Calculated properties

Compound  Space group  System  observed  Functional  Remark  ΔH_f [eV atom⁻¹]
Rh3Co3Al2  P-6m2  -  -  vdW-DF2  -  -0.30
KTiPBr2  P-6m2  -  -  PET-MAD-S 1.6 (machine-learned potential)  -  -1.29
FeMnO2  #141  -  -  PBEsol  -  -1.25
AgCs2I6In  #225  -  -  PBEsol  -  -1.05
BiK2NbO6  #123  -  -  SevenNet-0 (machine-learned potential)  -  -1.78
MnSb2Ti5  #140  -  -  PBE  -  -0.41
Pt2SSe3  -  atomically thin sheet  -  PBE  doubtful: it includes the strain energy of another functional's geometry  -0.36
Hg6S2Se3Te  #156  -  -  MACE-MPA-0 (machine-learned potential)  -  -0.17
SSe6TeTi4  #6  -  -  LDA  doubtful: it includes the strain energy of another functional's geometry  -1.01
ZrTi2NbO8  P-1  -  -  r²SCAN+rVV10  doubtful: it includes the strain energy of another functional's geometry  -3.29
In3NSb2  #71  -  -  rev-vdW-DF2  -  0.16
Ge5SSe2Te2  Imm2  -  -  PET-MAD-S 1.6 (machine-learned potential)  -  -0.08
S5Se2Sn4Te  #8  -  -  optB88-vdW  -  -0.37
C2Ge3Si4Sn  #160  -  -  SevenNet-0 (machine-learned potential)  doubtful: it includes the strain energy of another functional's geometry  0.29
MoC2  P6222  -  -  PET-OMat-S (machine-learned potential)  -  1.17
K3Na4RbSe4  #215  -  -  PET-OMat-S (machine-learned potential)  -  -1.02
As3PPb2Zn2  #160  -  -  PBEsol  -  0.05
AsGa2In2P2Sb  #1  -  -  r2SCAN  -  -0.33
SSe2Zn3  #44  -  -  PET-MAD-S 1.6 (machine-learned potential)  -  -0.92
GeSi  #156  -  -  r2SCAN  -  0.03
Ga6S5Se  #8  -  -  PBE+D3(BJ)  -  -0.70
MgO2Pb  #99  -  -  LDA  doubtful: it includes the strain energy of another functional's geometry  -1.77
GeS2Te2W  #156  -  -  MACE-MPA-0 (machine-learned potential)  doubtful: it includes the strain energy of another functional's geometry  -0.10
B2 HfRu  -  -  formation enthalpy -183.6 kJ/mol (calorimetry)  MS2  -  -0.82
AuNi2Sn  #216  -  -  revPBE  -  0.05
Al4CuIr  #123  -  -  PW91  doubtful: it includes the strain energy of another functional's geometry  -0.37
Ge5P8Si  #9  -  -  PET-OMat-S+D3(BJ) (machine-learned potential)  -  0.13
PdPtSi2  #26  -  -  r2SCAN  doubtful: it includes the strain energy of another functional's geometry  -0.60
Hf2O8TaW  #65  -  -  PBEsol  doubtful: it includes the strain energy of another functional's geometry  -2.90
Ge3Si3Y10  #189  -  -  MACE-MPA-0 (machine-learned potential)  -  -0.78
Al3GaIn2N6  #159  -  -  PET-MAD-S 1.6+D3(BJ) (machine-learned potential)  -  -0.94
AgAlCu  #44  -  -  PBEsol  doubtful: it includes the strain energy of another functional's geometry  -0.11